ZnCoRhTa [No. 119] by rSCAN (remark: doubtful: it includes the strain energy of another functional's geometry) → formation energy -0.4 eV/atom
epsilon-indium monoselenide [No. 187], +3.6% uniaxial strain along [11-20], other dimensions held by HSE06+D3 → calculated band gap 0.9 eV; vs experiment: unstrained InSe (P-6m2): band gap 1.31 eV (4 K, near-band-edge photoluminescence peak)
MgCd3S2Se2 [No. 65], +1% uniaxial strain along [010] by hybrid DFT (HSE06) → calculated band gap 0.5 eV
Ge2S3 [Pnma] by r2SCAN+rVV10 → calculated band gap 0.5 eV
WIrCu [I4mm] by DFT-PBEsol → volume 14 Å³/atom
Ta2Ca3O3Te4 [No. 173] by DFT (r2SCAN) (remark: without LO-TO splitting) → highest zone-center phonon frequency 800 cm-1
MoPt2Se6 [C2/m] by DFT (LDA) → density of states within about 0.2 eV of the Fermi level 0.499 states/eV per atom, spin polarisation near the Fermi level 14.52 %, largest spin moment on one atom 1.165 μB
CoFe5Si2 [No. 115] by AM05 → formation energy -0.4 eV/atom